Computed values

Formula & Symmetry & System & Method & Remark & Top optical phonon [cm⁻¹] & experiment \\
\hline
IrTa₂ & I4/mmm, #139 & fixed Zr₂Ir cell & r²SCAN & without LO-TO splitting & 130 & - \\
Co₄Ge₄NbTa₃ & P4̄3m, #215 & +1% [110] uniaxial strain & GGA-PBEsol & without LO-TO splitting & 317 & - \\
Cd₃S₄Sr & P4/mmm, #123 & - & r2SCAN+D3(BJ) & without LO-TO splitting & 302 & - \\
BaZn₃ & P4/mmm, #123 & - & r²SCAN & without LO-TO splitting & 158 & - \\
BaHBrCl & Pm & at 2 GPa & r²SCAN & without LO-TO splitting & 4388 & - \\
B2NP & R3m & - & GGA-PBEsol & without LO-TO splitting & 987 & - \\
MoPt2-type Pt₂W & - & ε_biax = +3% in the (001) plane & HSE & without LO-TO splitting & 193 & - \\
pyrite-type N₂Si & - & uniaxial [110] strain of +1.5%, laterally clamped & r2SCAN+D3(BJ) & without LO-TO splitting & 1021 & - \\
AgAu₂Zn₄ & R3̄m, #166 & - & GGA-PBEsol & without LO-TO splitting & 195 & - \\
CsLi₂S₄Sn₂Tl & Cm, #8 & - & HSE & doubtful: it relaxed to a cell whose proportions differ from the given one's by over 8%; without LO-TO splitting & 445 & - \\
Ca2Hf3O8 & C2/m & +1.5% shear strain between [100] and [010] & GGA-PBEsol & without LO-TO splitting & 648 & - \\
PbS₆Si₂Sn & P312, #149 & - & rVV10 & without LO-TO splitting & 520 & - \\
Ag₂Ga₂LaSr & P3̄m1, #164 & +2.4% [112̄0] uniaxial strain & PET-OMAD-S (machine-learned potential) & without LO-TO splitting & 163 & - \\
Al₂CaS₄ & P4̄2m, #111 & - & r²SCAN & without LO-TO splitting & 496 & - \\
C₂GeSiTa₄ & P6̄m2, #187 & - & PET-OMat-S (machine-learned potential) & without LO-TO splitting & 634 & - \\
InO₂V & R3̄m, #166 & - & GGA-PBEsol & without LO-TO splitting & 486 & - \\
AuBaCaSb & F4̄3m, #216 & - & WC & without LO-TO splitting & 132 & - \\
I₆InPbSc & P312, #149 & - & GGA-PBEsol & without LO-TO splitting & 194 & - \\
chalcopyrite AgInS₂ & - & +1% [100] uniaxial strain & SevenNet-0 (machine-learned potential) & without LO-TO splitting & 291 & - \\
AuCa₂CuP₂ & P6̄m2, #187 & - & HSE & without LO-TO splitting & 285 & - \\
As₄In₂MgSn & I4̄2m, #121 & at 1 GPa & GGA-PBEsol & without LO-TO splitting & 296 & - \\
Ti3Ga5 & Pmmm & - & HSE & without LO-TO splitting & 318 & - \\
LaPdMnGe2 & I-4m2 & at 20 GPa & GGA-PBEsol & without LO-TO splitting & 287 & - \\
Cs2Na2OIBr & I4mm & - & r2SCAN+D3(BJ)-ATM & without LO-TO splitting & 298 & - \\
Br₅Cs₂ITh & I4mm, #107 & -0.8% [100] uniaxial strain & PBE0 & without LO-TO splitting & 187 & - \\
SrZrO3 & Imma & - & GGA-PBEsol & without LO-TO splitting & 787 & - \\
Ca2NBr & R3m & - & PET-OMat-S (machine-learned potential) & without LO-TO splitting & 398 & - \\
K2NiF4-type Ba₂O₄Sn & - & - & LDA & without LO-TO splitting & 647 & - \\
AsTa & I4₁md, #109 & at 4 GPa & GGA-PBEsol & without LO-TO splitting & 268 & AsTa (non-centrosymmetric body-centred tetragonal, I41md) at ambient pressure: highest zone-centre phonon = 260.9 cm⁻¹ (single crystal, 300 K, polarized Raman scattering) \\
MoSi2-type AlAu₂ & - & ε_biax = +0.5% in the (001) plane & HSE & without LO-TO splitting & 187 & - \\
C₄HfNbTa₂ & Pmm2, #25 & - & PET-OMAD-S (machine-learned potential) & without LO-TO splitting & 673 & - \\
O₂Pb & C2/m, #12 & - & GGA-PBEsol & without LO-TO splitting & 608 & O2Pb (P42/mnm): highest zone-centre phonon = 653 cm⁻¹ (Raman) \\